First-principles data

Task: estimate the LDA result for the (11-20) facet of wurtzite InSb (thickness t = 7.0 Å).
Answer: electron affinity 4.3 eV
Experiment gives InSb (F-43m) an electron affinity of 4.57 eV.

Q: What does revPBE give for the (11-20) surface of Ga2AsBi (R3m) (4.2 Å film)?
A: The electron affinity is 3.2 eV.

Q: What does PBEsol give for the (110) facet of zinc-blende BP (#216) (thickness t = 6.4 Å)?
A: The electron affinity is 5.2 eV.

Task: estimate the PBE+D3(BJ) result for the (11-20) facet of Ga2PAs (#156) (thickness t = 7.8 Å).
Answer: electron affinity 3.7 eV

Q: What does vdW-DF-cx give for the (100) facet of orthorhombic BaH2 (thickness t = 16.6 Å)?
A: The electron affinity is 1.6 eV.

Task: estimate the PBE+D3(BJ) result for a sheet of 1T-HfSe2 (P-3m1) (1 layer).
Answer: electron affinity 5.0 eV

Task: estimate the PBEsol result for the (11-20) surface of Ge3Si (R3m) (7.9 Å film, hydrogen-capped).
Answer: electron affinity 3.4 eV

Task: estimate the PBEsol result for the (100) facet of Ga2InAs3 (#44) (thickness t = 8.2 Å).
Answer: electron affinity 4.0 eV

Q: What does LDA give for an isolated sheet of alpha-SnSe (#62) (2 ML)?
A: The electron affinity is 3.9 eV.
In experiments on SnSe (orthorhombic (GeS-type, Pnma)), the electron affinity is 4.03 eV ((100) face, photoemission plus optical absorption).

Task: estimate the PBE+D3(BJ) result for a sheet of 2H-WSSe (P63mc) (3 layers) (remark: doubtful).
Answer: electron affinity 3.3 eV

Task: estimate the PBEsol result for the (11-20) facet of GdKO2 (#166) (thickness t = 3.5 Å).
Answer: electron affinity 1.4 eV

Task: estimate the PBE+D3(BJ) result for an isolated sheet of Ga2AlIn3S3Se3 (#8) (3 ML) (remark: doubtful).
Answer: electron affinity 4.3 eV

Q: What does PBEsol give for the (11-20) facet of wurtzite GaAs (thickness t = 8.0 Å)?
A: The electron affinity is 3.8 eV.
As measured, GaAs (F-43m) has an electron affinity of 4.07 eV (300 K).

Q: What does HSE06 give for the (010) facet of Sc2BiN3 (#71) (thickness t = 9.6 Å)?
A: The electron affinity is 1.7 eV.

Task: estimate the PBE result for the (110) surface of zinc-blende GaP (F-43m) (17.5 Å film).
Answer: electron affinity 4.2 eV
Experiment gives it an electron affinity of 3.45 eV (single crystal, (110) face, cleaved surface, approximate preliminary value, photoemission).

Q: What does HSE06@PBE give for an isolated sheet of GaAl2In3Se6 (remark: doubtful)?
A: The electron affinity is 4.2 eV.

Q: What does LDA give for the (11-20) facet of Cd2SeTe (#156) (thickness t = 4.4 Å)?
A: The electron affinity is 3.8 eV.

Q: What does PBE give for the (100) surface of Na2HgO2 (I4/mmm) (6.9 Å film)?
A: The electron affinity is 2.3 eV.

Task: estimate the r2SCAN result for the (100) facet of VTiO4 (#31) (thickness t = 4.4 Å).
Answer: electron affinity 5.4 eV

Task: estimate the PBEsol result for the (100) surface of Sr2TiSnO6 (I4/m) (5.6 Å film).
Answer: electron affinity 2.4 eV

Task: estimate the SCAN result for the (100) facet of In2SeS (#31) (thickness t = 6.1 Å).
Answer: electron affinity 4.7 eV

Task: estimate the PBE0@PBE result for the (001) facet of KF (#225) (thickness t = 8.1 Å).
Answer: electron affinity 0.4 eV

Q: What does RPBE+D3 give for an isolated sheet of CdMgCl2Br2 (#8) (1L)?
A: The electron affinity is 3.4 eV.

Task: estimate the PBE+D4 result for an isolated sheet of InSe (#160) (1L).
Answer: electron affinity 4.5 eV
Experiment gives InSe (layered, R3m) an electron affinity of 4.45 eV (few layers).